DFT results

We ran DFT-r2SCAN on BaCaSi in P4/nmm and found that its magnetic moment is 0.00 μ_B/atom. We ran r²SCAN+rVV10 on NiFe2Se3 in R-3c and found that its density is 6.58 g/cm³, its E_hull (compound itself excluded from the hull) is 102 meV per atom, its cohesive energy (E_coh) is 4.07 eV per atom and its total DOS at the Fermi energy is 0.31 per eV per atom. When LuScVFe3 in R3m is calculated with DFT-r2SCAN, the largest site-resolved magnetic moment is 2.46 Bohr magnetons, the μ_0M is 0.33 T and the modulus of the electron spin polarization P(E_F) is 12 %. When Ca2Nd2Cu3O8 in I4/mmm is calculated with r²SCAN linear response, Monte Carlo, the T_N (linear response) is 287 K. When Mo3Bi in P2/m is calculated with r²SCAN+rVV10, the ΔH_f is 0.04 eV per atom. When Bi3V16O32 in P1 is calculated with r²SCAN+U, the volume per atom is 11.4 A^3/atom. When NaScGeS4 in C2/m is calculated with DFT-HSE06, the theoretical minimum direct band gap is 2.87 eV. Experiment gives YFeO3 (Pnma) a volume of 11.19 Å³/atom (diffraction). We ran DFT-HSE06 on h-YFeO3 in P63cm and found that its volume per atom is 12.4 A^3/atom. We ran DFT-r2SCAN on BaAl2O4 in Pmmn and found that its magnetic moment is 0.00 μ_B/atom. We ran diffusion Monte Carlo on cohesion (with LDA's fixed nodes) on orthorhombic BaSi2 in Pnma and found that its diffusion Monte Carlo cohesive energy is 4.13 eV per atom. When FeBe3 in Pm-3m is calculated with DFT-r2SCAN, the modulus of elasticity in shear is 114 GPa and the elastic modulus (E) is 275 GPa. We ran DFT-HSE06 on SrScAlTiO6 in P21 (temperature: 300) and found that its lattice thermal conductivity (LTC) along the highest-LTC direction, HSE06-BTE, 300 K is 3.70 W/mK, its isotopically pure mean κ_L at 300 K (HSE06, BTE) is 3.50 W/mK, its four-phonon scattering rate normalized to the total rate for heat-carrying phonons at 300 K (BTE at the HSE06 level) is 8.2 %, its phonon mean-free-path at a normalised accumulated thermal conductivity of 0.5 at 300 K (Peierls–Boltzmann equation, HSE06) is 27.0 nm, its lattice thermal conductivity along the a axis at 300 K from the Boltzmann transport equation with HSE06 is 3.56 W/mK and its lattice thermal conductivity along the b axis at 300 K from the Boltzmann transport equation with HSE06 is 3.70 W/mK.